Computed values

r²SCAN predicts that Al2Sn2Se3S (Fmm2) has a lattice constant a of 6.205 Å, a lattice constant b of 11.16 Å, a lattice constant c of 11.91 Å, a density of 4.514 g/cm³, a mean distance to the nearest neighbour of 2.510 Å and a mean distance from Sn to its 6 nearest neighbours of 3.091 Å.

r²SCAN gives Hf2S (P63/mmc, No. 194) a lattice constant a of 3.382 Å, a lattice constant c of 11.74 Å, a density of 11.11 g/cm³ and a mean distance to the nearest neighbour of 2.627 Å. Experimentally, it has a = 3.37, c = 11.79 Å (anti-2Ha-NbS2 type) and a density of 11 g/cm³ (x-ray).

r²SCAN gives Cu2HgGeSe2Te2 (Fmm2) a lattice constant a of 8.478 Å, a lattice constant b of 8.514 Å, a lattice constant c of 11.49 Å, a density of 6.514 g/cm³, a mean distance to the nearest neighbour of 2.505 Å and a shortest distance from Te to its first shell of neighbours of 2.554 Å.

HSE predicts that Mg3BN3 (P63/mmc, No. 194) (at p = 8 GPa) has a lattice constant a of 3.449 Å, a lattice constant c of 15.74 Å, a density of 2.574 g/cm³, a mean distance to the nearest neighbour of 1.709 Å, a shortest distance from Mg to its first shell of neighbours of 1.991 Å and a longest distance from Mg to its first shell of neighbours of 2.083 Å. As measured, Mg3BN3 (P63/mmc) at ambient pressure has a = 3.545, c = 16.035 Å (diffraction). As measured, Mg3BN3 (hexagonal, Mg3BN3(I), low-pressure phase, P63/mmc) has a density of 2.4 g/cm³ (calculated from lattice parameters).

r²SCAN predicts that ordered Hg0.75Zn0.25Se0.5Te0.5 (R3m, No. 160) has a lattice constant a of 4.417 Å, a lattice constant c of 43.66 Å, a density of 7.295 g/cm³ and a mean distance to the nearest neighbour of 2.667 Å.

r2SCAN+D3(BJ) predicts that ordered HfS1.25Te0.75 (Pm, No. 6) (uniaxial strain ∥ [100]: +0.8%) has a lattice constant a of 6.526 Å, a lattice constant b of 3.753 Å, a lattice constant c of 12.78 Å, a density of 6.675 g/cm³, a mean distance to the nearest neighbour of 2.622 Å and a shortest distance from Te to its first shell of neighbours of 2.878 Å.

r2SCAN+rVV10 gives SnPb2O4 (P1) (+3% biaxial strain in the (001) plane) a lattice constant a of 5.214 Å, a lattice constant b of 6.019 Å, a lattice constant c of 8.160 Å, a density of 7.799 g/cm³, a mean distance to the nearest neighbour of 2.113 Å and a shortest distance from Pb to its first shell of neighbours of 2.142 Å.

r²SCAN predicts that ordered Sn0.375Ge0.375Si0.25 (R3m, No. 160) has a lattice constant a of 4.193 Å, a lattice constant c of 41.77 Å, a density of 4.936 g/cm³ and a mean distance to the nearest neighbour of 2.553 Å.

r²SCAN predicts that FePt4 (I4/m, No. 87) has a lattice constant a of 6.155 Å, a lattice constant c of 3.919 Å, a density of 18.71 g/cm³ and a mean distance to the nearest neighbour of 2.724 Å.

r²SCAN gives double perovskite Ba2LuSbO6 a lattice constant a of 8.365 Å, a density of 7.574 g/cm³ and a mean distance to the nearest neighbour of 2.206 Å.

r²SCAN predicts that Ti2FeIr2PdAl2 (P-4m2, No. 115) (+2% (001) biaxial strain) has a lattice constant a of 4.299 Å, a lattice constant c of 6.075 Å, a density of 10.30 g/cm³, a mean distance to the nearest neighbour of 2.610 Å, a shortest distance from Ti to its first shell of neighbours of 2.589 Å and a longest distance from Ti to its first shell of neighbours of 3.137 Å.

r²SCAN predicts that Ag2SiS3 (Cc, No. 9) has a lattice constant a of 6.604 Å, a lattice constant b of 12.34 Å, a lattice constant c of 6.427 Å, a density of 4.442 g/cm³, a mean distance to the nearest neighbour of 2.245 Å and a β of the conventional cell of 104.0 °. In experiments on Ag2SiS3 (monoclinic, P21/c), the density is 4.3988 g/cm³ (calculated from X-ray cell).